With r²SCAN, we obtain for Mg3Ga2Se6 (R3) a shear modulus of 17 GPa and a Young's modulus of 45 GPa.
Experimentally, BaNb2O6 (P21/c) has a volume of 13.86 Å³/atom (diffraction). Calculations on orthorhombic barium niobium oxide (BaNb₂O₆) (Pbam) with r2SCANh yield a volume of 13.8 Å³ per atom.
Calculations on AlTaO4 (C2/m) with derived from AMSET without the carriers' screening of phonons (r2SCAN's bands fitted to HSE06's, with spin-orbit coupling), and from the phonons' Boltzmann equation (r2SCAN) yield a peak figure of merit with holes at 600 K for the lattice scaled from 300 K of 0.0192.
With HSE06, we obtain for Cu2CdSiSe4 (P-42m) a calculated band gap of 1.17 eV.
With Boltzmann equation in r2SCAN+rVV10, we obtain for monoclinic bismuth scandium telluride (BiScTe₃) (P2/m) (temperature: 300) a mean lattice thermal conductivity at 300 K by the Boltzmann equation in r2SCAN of 2.28 W/(m K), a lattice thermal conductivity in its worst direction at 300 K by the Boltzmann equation in r2SCAN of 0.81 W/(m K), a ratio of the best direction's lattice thermal conductivity to the worst's at 300 K by the Boltzmann equation in r2SCAN of 3.81, a mean width of the phonons, as a share of their frequency, at 300 K by the Boltzmann equation in r2SCAN of 2.03 % and a share of the lattice thermal conductivity that is tunnelling between modes at 300 K by the Boltzmann equation in r2SCAN of 3.78 %.
With r²SCAN, we obtain for Cu2MgGeSeS3 (Cm) a lattice thermal conductivity along a at 300 K by the Boltzmann equation in r2SCAN of 5.74 W/(m K), a lattice thermal conductivity along b at 300 K by the Boltzmann equation in r2SCAN of 5.38 W/(m K), a lattice thermal conductivity along c at 300 K by the Boltzmann equation in r2SCAN of 5.27 W/(m K), a free path beyond which half of the heat is carried at 300 K by the Boltzmann equation in r2SCAN of 142.7 nm, a mean lattice thermal conductivity with one isotope of each element at 300 K by the Boltzmann equation in r2SCAN of 5.45 W/(m K) and a share of the heat-carrying phonons' scattering that is by four-phonon collisions at 300 K by the Boltzmann equation in r2SCAN of 12.5 %.
Calculations on a (112)-oriented surface of monoclinic barium tungsten oxide (BaW₂O₆) (C2/m) with r²SCAN yield a surface energy of 0.74 J/m².
In the lab, MgAl2O4 (Fd-3m) shows an electronic permittivity of 3 (from n squared). Calculations on MgAl₂O₄ spinel (Fd3̄m) with r²SCAN yield an electronic permittivity by r2SCAN of 2.90.
With r²SCAN, we obtain for hexagonal hafnium rhenium arsenide (Hf₉Re₄As) (P6₃/mmc) a bulk modulus of 152 GPa.
Calculations on tetragonal ordered Mg₀.₅Zn₀.₅S (P4̄m2) with G0W0 with spin-orbit coupling yield a calculated band gap of 4.51 eV.
With DD-r2SCANH with spin-orbit coupling, we obtain for orthorhombic titanium tin oxide (Ti₂Sn₃O₁₀) (Cmmm) a calculated band gap of 4.18 eV.
Calculations on a (010)-oriented surface of orthorhombic magnesium cadmium sulfide (MgCd₂S₃) (Cmc2₁) with r2SCAN+rVV10 yield a surface energy of 0.60 J/m².
With r2SCAN+rVV10, we obtain for a (001)-oriented surface of tetragonal palladium aluminum iodide (Pd₅AlI₂) (I4/mmm) a surface energy of 0.20 J/m².
When SiC (F-43m) is measured, the smallest direct gap is 6.0 eV (3C, 298 K) and the density is 3.21 g/cm³ (β (3C), 293 K). With HSE06, we obtain for 3C-SiC (F-43m) a calculated least direct gap of 5.72 eV, a density of 3.24 g/cm³ and an energy above competing phases of -275 meV/atom.
As measured, PbWO4 (I41/a) has a highest zone-centre phonon of 905 cm⁻¹ (scheelite, single crystal, Raman, Ag mode). With r2SCANh, we obtain for scheelite-type PbWO₄ (I4₁/a) (remark: without LO-TO splitting) a highest zone-center phonon frequency of 936 cm⁻¹.
Calculations on orthorhombic vanadium boride (V₃B₄) (Immm) with r²SCAN yield a product of λ and the phonons' mean square energy in r2SCAN, with any correction for spin-orbit coupling of 724 meV² and a logarithmic mean energy of the phonons that couple of 43.1 meV.
Calculations on Li6TlIn3 (P21/m) with r²SCAN yield a calculated band gap of 0.00 eV.
With Boltzmann equation in r2SCAN, we obtain for tetragonal copper zinc aluminum sulfide (CuZn₂AlS₄) (I4̄2m) a share of the lattice thermal conductivity that is tunnelling between modes at 300 K by the Boltzmann equation in r2SCAN of 1.31 %, a ratio of the best direction's lattice thermal conductivity to the worst's at 300 K by the Boltzmann equation in r2SCAN of 1.01, a lattice thermal conductivity in its worst direction at 300 K by the Boltzmann equation in r2SCAN of 12.13 W/(m K), a mean width of the phonons, as a share of their frequency, at 300 K by the Boltzmann equation in r2SCAN of 2.39 % and a mean lattice thermal conductivity in r2SCAN at 300 K of 12.18 W/(m K).
With HSE06, we obtain for monoclinic zirconium vanadium oxide (ZrV₂O₆) (Cm) a calculated least direct gap of 1.97 eV and a calculated band gap with spin-orbit coupling of 1.95 eV.
Calculations on InAlSb2 (P-4m2) with r²SCAN yield an electronic permittivity by r2SCAN of 12.15.
Calculations on Cu2MgSiSe4 (Pmn21) with r2SCAN's bands fitted to HSE06's (with spin-orbit coupling) yield a band gap of the bands used, in HSE06 with spin-orbit coupling of 2.11 eV.
Calculations on orthorhombic scandium titanium nitride (ScTi₄N₅) (Immm) with r²SCAN yield a shear modulus of 194 GPa and a Young's modulus of 472 GPa.
Calculations on rhombohedral scandium gallium oxide (Sc₃GaO₆) (R3̄) (temperature: 300) with HSE06 yield a lattice thermal conductivity in its best direction at 300 K by the Boltzmann equation in HSE06 of 12.65 W/(m K), a mean lattice thermal conductivity with one isotope of each element at 300 K by the Boltzmann equation in HSE06 of 12.36 W/(m K), a share of the heat-carrying phonons' scattering that is by four-phonon collisions at 300 K by the Boltzmann equation in HSE06 of 2.6 %, a free path beyond which half of the heat is carried at 300 K by the Boltzmann equation in HSE06 of 61.0 nm, a lattice thermal conductivity along a at 300 K by the Boltzmann equation in HSE06 of 12.65 W/(m K) and a lattice thermal conductivity along b at 300 K by the Boltzmann equation in HSE06 of 12.65 W/(m K).
Calculations on orthorhombic Sc₃O₂N (Immm) with r²SCAN yield a formation energy of -2.90 eV per atom.